W3Ni (space group Pm-3m, No. 221) / EAM (force field) / bulk modulus B_0 155 GPa
BaPbTi2O6 (space group Pmm2, No. 25), -1.6% biaxial strain parallel to (010) / PBE (remark: doubtful: it relaxed to a cell whose proportions differ from the given one's by over 8%) / cell volume per atom 13.7 A^3/atom
Hf3SiNb2N6 (space group P-3m1) / TPSS / cell volume per atom 10.9 A^3/atom
InGaSe2 (space group P-6m2, No. 187) / PET-OMat-S+D3(BJ) (machine-learned potential) / cell volume per atom 26.9 A^3/atom
Al5P4Sb (space group I-4, No. 82) / PBEsol / theoretical density 2.879 g/cm^3 / mean NN distance 2.398 Å / lattice parameter a 8.849 Å / lattice parameter c 5.607 Å / mean distance between the aluminum site and the 4 closest atoms 2.429 Å
Al4Se3S (space group P3m1, No. 156) / r2SCAN+rVV10 / theoretical E_gap 1.50 eV
Y2ScBN4 (space group Cm, No. 8) / revPBE / electron effective mass m* 0.48 mₑ
B4 magnesium monoxide, -3% biaxial strain parallel to (11-20) / PBEsol / energy relative to the unstrained structure 7.971 meV per atom / average in-plane stress (tensile positive) -2.967 GPa
ScInN2 (space group R-3m, No. 166) / PBEsol0 / theoretical minimum direct band gap 4.101 eV
Nb3MoCN3 (space group Pmm2, No. 25) / rSCAN / DOS within ~0.2 eV of E_F 0.437 states/eV per atom
TlSrWNbO6 (space group F-43m) / SevenNet-l3i5 (machine-learned potential) / C11 97.81 GPa / C12 177.2 GPa / C44 43.13 GPa
YZn (space group Pm-3m, No. 221), in the unit cell of LaZn / PBE / mean NN distance 3.259 Å / mean distance between the yttrium site and the 8 closest atoms 3.259 Å
Pb2Sn4Se3Te3 (space group P2/m, No. 10), -3.6% (001) biaxial strain, out-of-plane dimension fixed / PET-MAD-S 1.6 (machine-learned potential) / energy relative to the unstrained structure 24.68 meV per atom / average in-plane stress (tensile positive) -3.818 GPa
simple cubic germanium / optB88-vdW / DOS(E_F) 0.509 states/eV per atom / C44 11.01 GPa
ZrSi2Ge3 (space group P3m1, No. 156) / PBE / theoretical minimum direct band gap 0.426 eV
BaZrPI (space group R3m), -2.4% biaxial strain in the (10-10) plane, other dimensions held / PBEsol / DOS within ~0.2 eV of E_F 0.369 states/eV per atom / energy relative to the unstrained structure 12.31 meV per atom / average in-plane stress (tensile positive) -3.073 GPa
WPt (space group P4/mmm, No. 123) / PET-OMat-S (machine-learned potential) / cell volume per atom 15.6 A^3/atom
Zn2SSe (space group P-4m2, No. 115) / HSE06@PBE / theoretical E_gap 2.50 eV
HfZr2VSe8 (space group Amm2, No. 38) / PBEsol / formation energy from the elements -0.99 eV per atom
4H-carborundum, +2.4% biaxial strain parallel to (0001) / LDA (VWN) / theoretical E_gap 2.00 eV [lab value: unstrained SiC (4H polytype, P63mc): band gap = 3.26 eV]
MnAu2 (space group I4/mmm, No. 139) / PBEsol (remark: without LO-TO splitting) / maximum zone-center phonon frequency (no LO-TO splitting) 191 1/cm
Sn3Ge3N8 (space group C2, No. 5), +0.5% [100] uniaxial strain / PBE / electron effective mass m* 0.11 mₑ
hexagonal trisodium antimonide / PBEsol / lattice parameter a 5.311 Å / lattice parameter c 9.444 Å / theoretical density 2.746 g/cm^3 / mean NN distance 3.104 Å [lab value: a = 5.36, c = 9.5 Å (α, hexagonal), density = 2.67 g/cm³ (hexagonal, calculated from crystal structure)]
HgZn2Sn (space group F-43m) / r2SCAN+D3(BJ) (remark: doubtful: the k-mesh, or the interpolation on it, may be too coarse) / DOS within ~0.2 eV of E_F 0.367 states/eV per atom